DFT results

O$_4$TiZr [C2/m], biaxially strained by +1.5% in the (010) plane, cell otherwise fixed by DFT-PBEsol (remark: without LO-TO splitting) → top optical phonon 807 cm⁻¹ [experimental value: unstrained O4TiZr (zirconium titanate, Zr/Ti disordered, Pbcn): highest zone-centre phonon 790 cm⁻¹ (powder, Raman spectroscopy)]
α-Ag$_3$O$_4$V, -0.75% equibiaxial strain in (001) by DFT-PBEsol (remark: without LO-TO splitting) → top optical phonon 803 cm⁻¹ [experimental value: unstrained Ag3O4V (C2/c): highest zone-centre phonon 822 cm⁻¹ (powder, 295 K, Raman spectroscopy)]
rocksalt InTe, at 1 GPa by PET-OMat-S (machine-learned potential) (remark: without LO-TO splitting) → top optical phonon 73 cm⁻¹
Ga$_3$Lu [Pm-3m], ε_[111] = +4.5%, uniaxial by DFT-PBE (remark: without LO-TO splitting) → top optical phonon 176 cm⁻¹